Calculated properties

Compound & Space group & Case & Functional & Atomic volume [Å³ per atom] & expt. \\
\hline
Mg$_3$P$_2$ & P$\bar{3}$m1 & - & PET-MAD-S 1.6 (machine-learned potential) & 19 & Mg3P2 (Pn-3m): volume 20.75 Å³/atom (diffraction) \\
WTi2 & I4/mmm & - & PET-OMat-S (machine-learned potential) & 17 & - \\
HfMgO$_3$ & R3c & - & MACE-MPA-0 (machine-learned potential) & 12 & - \\
LuNbO$_4$ & P$\bar{4}$m2 & under 20 GPa pressure & DFT (PBE) & 10 & - \\
GeSi$_4$Sn & P$\bar{1}$ & uniaxially strained by -1% along [010] & MACE-MPA-0 (machine-learned potential) & 23 & - \\
C$_5$Hf$_6$ & C2/m & +2.4% biaxial strain parallel to (001) & PET-MAD-S 1.6 (machine-learned potential) & 14 & - \\
BGaN$_4$Y$_2$ & Cm & - & DFT (PBE) & 16 & - \\
monoclinic ZrO2 & P21/c & - & DFT (PBEsol) & 12 & volume 11.70 Å³/atom (diffraction) \\
KNaAl2Te4 & I422 & +3% uniaxial strain along [001] & rev-vdW-DF2 & 31 & - \\
cubic O$_3$Y$_2$ & - & - & SevenNet-l3i5 (machine-learned potential) & 15 & volume 15.07 Å³/atom (298 K, diffraction) \\
HfSSe & P3m1 & - & rev-vdW-DF2 & 23 & - \\
Cd$_2$MgO$_4$Sn & P4mm & - & DFT (PBE) & 15 & - \\
Cd$_2$GeLi$_4$S$_8$Sn & Pm & - & DFT (PBEsol) & 22 & - \\
Co$_4$Rh & R$\bar{3}$m & uniaxially strained by +1.5% along [0001] & PET-OMat-S (machine-learned potential) & 12 & - \\
MoW$_3$ & Fm$\bar{3}$m & -2% biaxial strain parallel to (001) & EAM (force field) & 16 & - \\
GaInN$_2$ & I$\bar{4}$2d & - & GFN1-xTB (tight binding) & 15 & - \\
W2TeO9 & P-3m1 & - & MACE-MPA-0 (machine-learned potential) & 14 & - \\
AlAs$_4$Ga$_3$ & Pm & +1% biaxial strain parallel to (001) & PET-OMAD-S (machine-learned potential) & 23 & - \\
C$_2$MgP$_2$Sn & Pmm2 & - & DFT (PBEsol) & 19 & - \\
Ba$_2$CaO$_9$Pb$_3$ & P$\bar{3}$m1 & - & DFT (r2SCAN) & 15 & - \\
rock-salt ZrN & Fm-3m & - & DFT (PBE) & 12 & volume 11.99 Å³/atom (diffraction) \\
O$_6$SnSr$_2$Ti & Amm2 & - & DFT-LDA & 12 & - \\
CGe$_7$ & C2/m & - & DFT-LDA & 20 & - \\
Fe$_2$GaLaSn$_2$ & P2$_1$/m & - & DFT (PBE) & 20 & - \\